Crystal, Symmetry, System, Theory, Remark, Result, experiment
Ti2PbSrO6, Pmm2, -, AM05+U, -, volume 12.3 Å³ per atom, -
Rb6GaAlO6, Cm, -2.4% biaxial strain in the (001) plane, PBE, -, longest distance from O to its first shell of neighbours 1.968 Å; strain normal to the (001) plane 2.898 %, -
InSbSe3, R3m, -, rVV10, -, formation energy -0.37 eV per atom, -
AlY2N3, R3, -, LDA, doubtful: it includes the strain energy of another functional's geometry, formation energy -1.87 eV per atom, -
NbZrHf2N4, P3m1, under 5 GPa pressure, PBE, -, theoretical band gap 0.00 eV, -
ZnPbSeTe, R3m, -, PBEsol, -, density 7.838 g/cm³; mean distance to the nearest neighbour 2.839 Å; lattice constant a 4.131 Å; lattice constant c 20.61 Å; mean distance from the Pb site to its 6 nearest neighbours 3.112 Å, -
ordered SnS0.5Se0.5, -, two-dimensional crystal, PBEsol, -, ionization energy 4.31 eV, -
ordered Sn0.3Ge0.4Si0.3, Cm, (11-20)-plane biaxial strain: +2%, GFN1-xTB (tight binding), -, "energy relative to the unstrained cell 7.167 meV/atom; mean in-plane stress, positive in tension 2.170 GPa", -
tetragonal Ru2Ge3, -, (001)-plane biaxial strain: +0.75%, HSE06@PBE, -, theoretical band gap 0.75 eV, "unstrained Ru2Ge3 (high-temperature, P-4c2): band gap 0.34 eV (thermal gap)"
ordered ScGa0.5Al0.5O3, P-6m2, (0001)-plane biaxial strain: -1.2%, SevenNet-l3i5 (machine-learned potential), -, "energy relative to the unstrained cell 3.014 meV/atom; mean in-plane stress, positive in tension -3.778 GPa", -
In4CdAs4S, R3m, (10-10)-plane biaxial strain: +1.5%, r2SCAN, -, lattice constant c 53.28 Å; density 5.267 g/cm³; mean distance to the nearest neighbour 2.614 Å; shortest distance from As to its first shell of neighbours 2.630 Å; longest distance from As to its first shell of neighbours 2.686 Å; strain normal to the (10-10) plane -1.154 %, -
CdGeTi2O6, R3, -, PBEsol, doubtful, electron effective mass 1.48 electron masses, -
WSeTe, -, "sheet, on the lattice of ZrSeTe", r2SCAN+SOC, -, theoretical band gap 0.00 eV, -
ordered NbAs0.375P0.625, Cm, "(001)-plane biaxial strain: +3%, cell clamped out of plane", PBEsol, -, "energy relative to the unstrained cell 36.22 meV/atom; mean in-plane stress, positive in tension 11.21 GPa", -
RbO3Cl, R3m, uniaxial strain ∥ [1-100]: +1.6%, PET-OMat-S (machine-learned potential), -, volume 20.2 Å³ per atom, unstrained RbO3Cl (R3m): volume 17.51 Å³/atom (diffraction)
Ni6FeMn, Pmm2, -, MEAM (force field), -, volume 11.3 Å³ per atom, -
wurtzite SiGe, P63mc, -, PET-MAD-S 1.6 (machine-learned potential), -, energy relative to the I-4m2 structure -413.7 meV/atom, -
MgTiO3, C2/m, -, revTPSS, -, hole mass (harmonic mean over directions) 2.570 m_e, -
Tl4Ga4S3Se5, P3m1, -2% biaxial strain in the (0001) plane, PBE+D3(BJ), -, strain normal to the (0001) plane 1.240 %, -
HfCaB4C4, P4/m, -, PBEsol, -, density of states within about 0.2 eV of the Fermi level 0.093 states/eV per atom, -
CoCdPt2O4, P2/m, -, LDA, "doubtful: the average over energy may be far from the value at the Fermi level itself, and can even change the other way", density of states within about 0.2 eV of the Fermi level 0.584 states/eV per atom, -
ordered Ge0.25Sn0.75O2, R3m, -, MACE-MPA-0 (machine-learned potential), -, formation energy -1.43 eV per atom, -
ordered ZnSn0.5Ge0.5N2, Pc, uniaxial strain ∥ [100]: +1%, PBEsol, -, lattice constant a 5.388 Å; lattice constant b 6.566 Å; lattice constant c 5.618 Å; density 6.319 g/cm³; mean distance to the nearest neighbour 1.949 Å; shortest distance from Ge to its first shell of neighbours 1.869 Å, -
3R-MoSSe, R3m, under 1 GPa pressure, GFN1-xTB (tight binding), doubtful: it relaxed to a cell whose proportions differ from the given one's by over 8%, volume 18.3 Å³ per atom, -
GeS, -, "sheet, +3% biaxial strain in its plane", rSCAN, doubtful: it relaxed to a cell whose proportions differ from the given one's by over 8%, "energy relative to the unstrained cell 9.669 meV/atom; mean in-plane stress, positive in tension 1.286 N/m", -
titania (TiO2), P6222, -, GFN1-xTB (tight binding), -, theoretical band gap 3.13 eV, "TiO2 (anatase, I41/amd): band gap 3.3 eV (powder, UV-vis diffuse reflectance)"
InBa, Pm-3m, -, PBEsol, -, density 5.673 g/cm³; mean distance to the nearest neighbour 3.633 Å; lattice constant a 4.195 Å; mean distance from the Ba site to its 8 nearest neighbours 3.633 Å, -
ordered LiTa0.5Nb0.5O3, R3, (0001)-plane biaxial strain: +0.8%, PBEsol0, -, theoretical band gap 5.70 eV, -
α-quartz silicon dioxide, P3121, (0001)-plane biaxial strain: +1.2%, PBEsol, -, "energy relative to the unstrained cell 0.451 meV/atom; mean in-plane stress, positive in tension 0.855 GPa", -
AuCoNbY, Amm2, uniaxial strain ∥ [001]: +0.75%, r2SCAN, -, "density of states within about 0.2 eV of the Fermi level 0.462 states/eV per atom; mean Fermi velocity 3.846 10⁵ m/s; energy relative to the unstrained cell 0.071 meV/atom; uniaxial stress, positive in tension 0.299 GPa", -
MgZnTi2O6, R3, +1% biaxial strain in the (0001) plane, PBE, -, strain normal to the (0001) plane -0.710 %, -
Al2InB2N5, R3m, -, PBEsol, -, hole mass (harmonic mean over directions) 0.667 m_e, -